HSE06@PBE predicts that Ca5ZnO6 in P-6m2 (+1.5% biaxial strain in the (0001) plane) has a calculated direct band gap of 3.950 eV.
HSE06@PBE predicts that CdSnO2 in P4mm has a calculated direct band gap of 1.469 eV.
PET-OMat-S (machine-learned potential) gives chalcopyrite silver gallium diselenide a Voigt–Reuss–Hill shear modulus of 18.22 GPa, a VRH-averaged elastic modulus E of 48.75 GPa, an elastic tensor component C11 of 68.29 GPa, an elastic tensor component C12 of 44.78 GPa, an elastic tensor component C13 of 41.50 GPa and an elastic tensor component C33 of 61.03 GPa. Experimentally, AgGaSe2 (I-42d) has a C11 of 80.1 GPa (inelastic neutron scattering), a C12 of 51.6 GPa (inelastic neutron scattering), a C13 of 52.6 GPa (inelastic neutron scattering) and a C33 of 70.7 GPa (inelastic neutron scattering).
rSCAN predicts that FMg2ScSe3 in P-6m2 (under biaxial strain of -3% in the (0001) plane) has an energy relative to the unstrained structure of 21.58 meV per atom and an avg. in-plane stress (+ = tension) of -6.526 GPa.
DFT-LDA predicts that rocksalt barium monoselenide in Fm-3m has a calculated direct band gap of 1.979 eV. Experimentally, it has a smallest direct gap of 3.66 eV (NaCl type, single crystal, 2 K, direct gap at X point).
DFT (PBEsol) predicts that bismuth disulfide (BiS2) in C2/m (under uniaxial strain of +0.8% in the [100] direction) has an a of 15.88 Å, a cell parameter along the b axis of 3.980 Å, a lattice constant c of 11.23 Å, a mass density of 6.511 g/cm³, a mean nearest-neighbour (NN) spacing of 2.455 Å and a shortest S–neighbor distance in the first coordination shell of 2.056 Å.
PBE+U predicts that K2NiV2O7 in P2 has an a of 8.630 Å, a cell parameter along the b axis of 5.643 Å, a lattice constant c of 8.635 Å and a β (conventional cell) of 91.70 °.
DFT (PBEsol) gives AlGaInN3 in P3m1 (under biaxial strain of +2.25% in the (0001) plane) a direction-averaged hole mass mh (harmonic mean) of 0.498 m_e, an energy relative to the unstrained structure of 12.39 meV per atom and an avg. in-plane stress (+ = tension) of 6.976 GPa.